First-principles data

Within r2SCAN meta-GGA, Ba₃Sc₂HfO₉ in No. 164 is found to have an average volume per atom of 15 A^3/atom. Within TM, Hf2Ir2Co2GaAl in P-4m2 (-2.4% biaxial strain in the (001) plane) is found to have an average DOS within approximately ±0.2 eV of the Fermi level of 0.287 states/eV per atom, a spin polarization near the Fermi level of 93.89 % and a largest atomic spin magnetic moment of 1.052 Bohr magnetons. Within PET-MAD-S 1.6 (machine-learned potential), Cs4Na2SbP in P-6m2 (remark: without LO-TO splitting) is found to have a maximum zone-center phonon frequency (no LO-TO splitting) of 152 1/cm. Within OFR2, V₄Mo₃Ir in No. 123 is found to have a formation energy per atom of -0.2 eV per atom. Within rev-vdW-DF2, rocksalt zinc monoxide in No. 225 is found to have a density of 6.764 g cm⁻³ and a cell parameter a of 4.307 Å. As measured, it has a density of 6.91 g/cm³ (rock salt) and a = 4.28 Å (powder, energy-dispersive synchrotron X-ray diffraction). Within SCAN+rVV10, Sr₂Ta₃O₈ in No. 12 (remark: doubtful: it includes the strain energy of another functional's geometry) is found to have a formation energy per atom of -3.0 eV per atom. Within SOGGA, Li₃NbS₂Se₂ in No. 35 (ε_biax = -1.6% in the (100) plane) (remark: doubtful) is found to have a m_e* of 1.63 m_0. Within r2SCAN meta-GGA, Na₂MgZrSeS₃ in No. 1 is found to have an average volume per atom of 21 A^3/atom.